Simulation summary

trigonal intermetallic Ni2Ag3Cu11 in P3m1 by vdW-DF → DOS near E_F (about ±0.4 eV) 0.426 states/eV per atom
orthorhombic tantalum niobium molybdenum selenide (Ta2NbMoSe8) in Imm2, +3.6% (010) biaxial strain by optB88-vdW (remark: doubtful) → DOS near E_F (about ±0.4 eV) 0.595 states/eV per atom
MgCo6Ga6 in P6/mmm by DFT-PBEsol → DOS near E_F (about ±0.4 eV) 0.977 states/eV per atom, spin polarization near E_F -51.47 %, largest local magnetic moment (spin contribution) 0.606 Bohr magnetons
SnSi5C4Ge2 in P3m1, +2.4% uniaxial strain along [1-100] by GFN1-xTB (tight binding) → DOS near E_F (about ±0.4 eV) 0.108 states/eV per atom, E_strain 4.521 meV/atom, uniaxial stress (tension positive) 4.084 GPa
rhombohedral lithium vanadium oxide (Li8VO6) in R-3, -2% (0001) biaxial strain by SCAN (remark: doubtful) → DOS near E_F (about ±0.4 eV) 0.187 states/eV per atom, spin polarization near E_F 100 %
orthorhombic intermetallic Pt2In3Al in Cmmm, -4.5% (001) biaxial strain, out-of-plane dimension fixed by DFT-PBE → DOS near E_F (about ±0.4 eV) 0.351 states/eV per atom
L10 PtCo in P4/mmm by DFT-PBEsol (remark: not the ground state; doubtful: the run may have ended in a false, metastable or unconverged electronic or spin state) → DOS near E_F (about ±0.4 eV) 1.553 states/eV per atom, largest local magnetic moment (spin contribution) 1.513 Bohr magnetons [experimental value: ordered moment 1.7 μB (for Co, on a powder)]
Sr2Pt5Zn5 in Amm2, on the lattice of Sr2Pt5Cd5 by DFT-PBE → DOS near E_F (about ±0.4 eV) 0.388 states/eV per atom